## gold scandium rhodium sulfide (Au8Sc7RhS16) (space group R-3m)
r2SCANh results
enthalpy of formation: -1.31 eV/atom

## ThCr2Ge2C (space group P4/mmm)
r2SCAN meta-GGA results
largest atom-resolved magnetic moment: 1.77 Bohr magnetons
Js: 0.00 T
unsigned degree of spin polarisation at EF: 0.00 %
energy of the lowest non-ferromagnetic order relative to the ferromagnetic state: -8 meV per magnetic atom

## Ag2Ga2Se3S (space group C2)
r2SCAN meta-GGA results
high-frequency dielectric constant ε∞ (r2SCAN): 7.30

## MgHgSi2P4 (space group I-4)
r2SCAN meta-GGA results
K0: 82 GPa

## ZrNiAl intermetallic (space group P-62m), (11-21) face
RPBE results
DFT-RPBE CO adsorption energy: -1.64 eV

## titanium beryllium nitride (Ti4BeN2) (space group Cmcm), (130) face
r2SCAN meta-GGA results
E_vac − EF: 3.84 eV

## CrNb4S8 (space group P63/mmc), (0001) surface
r2SCAN meta-GGA results
Ead of H using r²SCAN: 0.21 eV
E_ads of OH (r2SCAN): -0.671 eV
r²SCAN adsorption energy difference ΔE_H − ΔE_OH: 0.88 eV

## Th2Al (space group I4/mcm), (111) surface
r2SCAN meta-GGA results
E_surf: 1.33 J/m2

## RbSbClF3 (space group Pbca)
G₀W₀@r2SCAN (with r2SCAN's spin-orbit coupling added) results
theoretical lowest direct energy gap at the G0W0 level including spin–orbit interaction: 7.37 eV
theoretical minimum direct gap minus fundamental gap from G0W0 with spin-orbit coupling: 0.03 eV

## nickel tin telluride (Ni2SnTe2) (space group P63/mmc)
r2SCAN+rVV10 results
K0: 58 GPa

## geikielite (MgTiO3) (space group R-3)
r2SCAN+rVV10 results
volume per atom: 10.1 Å^3/atom
experiment: volume 10.25 Å³/atom (diffraction)

## Sr2Mg2P3 (space group C2/m)
r2SCAN+rVV10 results
volume per atom: 23.8 Å^3/atom

## D03 Ta3W, Mg interstitial
r2SCAN meta-GGA results
binding energy (BE) of one additional Mg atom: -7.47 eV
insertion voltage for a single Mg atom: -3.73 V
relaxation volume Ω_rel of an interstitial magnesium atom: 25.4 Å³
ΔM_tot of the cell on adding one Mg atom: 0.00 Bohr magnetons

## Mg3Ta4O12F2 (space group R-3m)
r2SCAN meta-GGA results
volumetric mass density: 6.37 g/cm3
energy above the convex hull of competing phases: 191 meV atom⁻¹
cohesion energy: 6.52 eV/atom

## cesium copper sulfide (CsCuS4) (space group P212121)
DD-RSH-CAM with spin-orbit coupling results
theoretical DD-RSH-CAM minimum direct gap minus fundamental gap: 0.04 eV

## Sr4Pd3Ge (space group Amm2), (001) surface, slab: large
BEEF-vdW, on RPBE's structures results
BEEF-vdW hydrogen adsorption energy E_ads: -0.40 eV
CO adsorption energy (BEEF-vdW): -1.06 eV
BEEF-vdW adsorption energy difference E_ads(H) − E_ads(CO): 0.67 eV